Simulation summary

Crystal & Space group & System & Theory & Remark & Result & measured \\
\hline
SrBiMnFeO$_6$ & R3, no. 146 & - & DFT-r2SCAN & - & E(lowest collinear) − E(noncollinear) 0.8 meV per magnetic atom; stabilisation energy of non-collinear magnetic order at fixed crystal structure 0.6 meV per magnetic atom; energy gain of noncoplanar order over the lowest coplanar or collinear state 0.0 meV per magnetic atom; energy lowering from the trial's own spin structure to the most stable one found, whether collinear or non-collinear 0.8 meV per magnetic atom; angle between moments on the nearest non-collinearly aligned neighbours 119 °; net magnetic moment per magnetic atom with unconstrained spin directions 0.00 μB & - \\
Sc$_2$InN & P6$_3$/mmc, no. 194 & - & DFT-r2SCAN & - & atomic volume 17.1 Å³/atom & - \\
YMoN$_3$ & C2/c, no. 15 & - & the RPA on formation and cohesion (on r²SCAN's orbitals) & - & cohesive energy in the random-phase approximation 5.87 eV/atom; ΔE$_f$^RPA -0.88 eV/atom & - \\
Cr$_8$Rh & I4/mmm, no. 139 & - & DFT-r2SCAN & - & enthalpy of formation 0.02 eV/atom & - \\
Ca2NdNbO6 & P21 & - & DFT-HSE06 & 4f levels left out & theoretical electronic band gap 5.38 eV & - \\
CaAs$_2$ & Pna2$_1$, no. 33 & - & AFQMC on cohesion (against r²SCAN) & - & AFQMC correction to E$_{coh}$ -0.13 eV/atom & - \\
MnFeB$_2$ & P2$_1$/m, no. 11 & - & DFT-r2SCAN & - & shear modulus 183 GPa; modulus of elasticity in tension 436 GPa & - \\
Fe5CoGa2 & P-4m2 & - & DFT-r2SCAN & - & largest atom-resolved magnetic moment 2.74 μB; saturation magnetization 1.72 T; magnitude of the spin polarization at the Fermi level 48 %; energy change from FM to the most stable non-FM ordering 89 meV per magnetic atom & - \\
CuZnTe$_2$ & I$\bar{4}$2d, no. 122 & (101) surface & r²SCAN+rVV10 & - & surface energy per unit area 0.55 J/m² & - \\
SrAlSiN$_3$ & P2$_1$, no. 4 & (101) surface & DFT-r2SCAN & - & surface energy per unit area 1.57 J/m² & - \\
Mg$_2$FePtO$_6$ & R3, no. 146 & - & DFT-HSE06 & - & theoretical minimum direct band gap 1.36 eV; calculated density 6.38 g/cc; energy above the lowest-energy combination of other phases 124 meV per atom & - \\
Cd$_4$ZnS$_5$ & I$\bar{4}$, no. 82 & - & r²SCAN+rVV10, harmonic & - & r2SCAN-calculated lowest optical vibrational frequency at Γ (minus sign for imaginary modes) 59 cm-1; largest vibrational wavenumber at the Brillouin-zone centre (r2SCAN, LO shift omitted) 307 cm-1; r2SCAN frequency of the softest cell-doubling mode (imaginary shown as negative) 40 cm-1; r2SCAN most negative phonon frequency (0 if no imaginary modes) 0 cm-1; highest r2SCAN phonon frequency 318 cm-1; r²SCAN mean phonon frequency 183 cm-1 & - \\
K$_2$Sr$_3$I$_8$ & C2/m, no. 12 & - & DFT-HSE06 & - & theoretical electronic band gap 5.06 eV & - \\
YInSe$_3$ & R3m, no. 160 & - & DFT-HSE06 & - & theoretical electronic band gap 1.49 eV & - \\
MgZn2-type ScTc$_2$ & - & - & DFT-r2SCAN & - & compression modulus 201 GPa & - \\
ZnBeTe$_2$ & P$\bar{4}$m2, no. 115 & - & DFT-r2SCAN & - & magnetization M 0.00 Bohr magnetons per atom & - \\
zirconium trisulfide (ZrS$_3$) & P2$_1$/m, no. 11 & - & rev-vdW-DF2 & - & enthalpy of formation -1.33 eV/atom & formation enthalpy -619.8 kJ/mol, or -1.606 eV/atom (powder, assessed value from Chemical Thermodynamics of Zirconium) \\
NbFe$_6$Ge$_6$ & P6/mmm, no. 191 & - & PBEsol+DMFT at 600 K with a fixed double counting, paramagnetic & - & E$_g$ (DMFT, paramagnetic) 0.0 eV; mass enhancement m*/m from DFT+DMFT 2.88; Sommerfeld constant per formula unit calculated within DMFT 222.8 mJ/(mol K²); maximum DMFT instantaneous local moment √⟨m_z²⟩ 2.03 μB; largest long-lived local moment of the paramagnet along a single axis from dynamical mean-field theory 1.21 μB & - \\
Li6OsN4 & P42/nmc & double counting: following, bands: pbesol, kelvin: 600 & PBEsol+DMFT at 600 K, paramagnetic & - & E$_g$ (DMFT, paramagnetic) 0.0 eV; mass enhancement m*/m from DFT+DMFT 1.16; Sommerfeld constant per formula unit calculated within DMFT 6.5 mJ/(mol K²); largest long-lived local moment of the paramagnet along a single axis from dynamical mean-field theory 0.29 μB; maximum DMFT instantaneous local moment √⟨m_z²⟩ 1.604 μB & - \\
zinc-blende ZnS & F-43m & (110) surface & r²SCAN+rVV10 & - & ionization energy 6.31 eV & ionisation energy 7.5 eV ((110) face, photoemission) \\
Li$_2$RhGa & F$\bar{4}$3m, no. 216 & - & a learned potential, Reuss's bound at 300 K, on a structure that the potential relaxed and DFT didn't & - & MLIP-predicted bulk modulus (Reuss average) at 300 K 81.9 GPa & - \\
MnTiO3 & R3c & - & r²SCAN+DMFT at 600 K & - & relative DMFT spectral weight of the magnetic ions at the poorer gap edge (taken as 0 for no gap or a gap set by a wide band) 0.00 % & - \\
Ta$_2$ReOs & Fm$\bar{3}$m, no. 225 & - & DFT-r2SCAN & - & shear modulus 139 GPa; modulus of elasticity in tension 362 GPa & - \\
HgWO4 & C2/c & - & r²SCAN+U & - & compression modulus 81 GPa & bulk modulus 72.7 GPa (powder, high-pressure X-ray diffraction to 16 GPa) \\
Ba$_2$Ir$_3$O$_8$ & C2/m, no. 12 & - & DFT-r2SCAN & - & atomic volume 15.2 Å³/atom & - \\
TlYSe$_2$ & R$\bar{3}$m, no. 166 & - & DFT-HSE06 & - & theoretical minimum direct band gap 2.58 eV; theoretical SOC-corrected band gap 1.62 eV & - \\
Nb$_3$Mn$_7$FeIn & P3m1, no. 156 & - & DFT-r2SCAN & - & shear modulus 85 GPa; modulus of elasticity in tension 198 GPa & - \\
indium oxyhydroxide (InO(OH)) & Pmn2$_1$, no. 31 & - & DFT-HSE06 & - & theoretical electronic band gap 3.54 eV & optical gap 3.7 eV (at an unstated temperature, by diffuse reflectance, on a powder) \\
Ca3BiP & Pm-3m & - & r²SCAN+rVV10 & - & calculated density 3.83 g/cc; energy above the lowest-energy combination of other phases 81 meV per atom; atomization energy per atom 3.69 eV/atom & - \\
Mg$_5$TeS$_4$ & I4/mmm, no. 139 & - & DFT-r2SCAN & - & atomic volume 19.5 Å³/atom & - \\
Zn$_5$Te$_4$Se & P3m1, no. 156 & - & r²SCAN+rVV10 & - & atomic volume 27.0 Å³/atom & - \\
rhombohedral antimony & - & - & HSE06 with spin-orbit coupling & - & HSE06 energy gap without minus with spin-orbit interaction 0.00 eV; E$_g$ (HSE06, no SOC) 0.00 eV & - \\